Crystal & Symmetry & System & Method & Result & experimental value \\
\hline
NaCaLa(O2)F4 & Cm & - & PBEsol & total magnetic moment per atom 0.00 Bohr magnetons per atom & - \\
cubic Sc2O3 & Ia-3 & temperature: 300 & r²SCAN & κ$_{L}$ along c at room temperature (r2SCAN-BTE) 14.22 W/mK & thermal conductivity = 16.5 W/(m K) (295 K) \\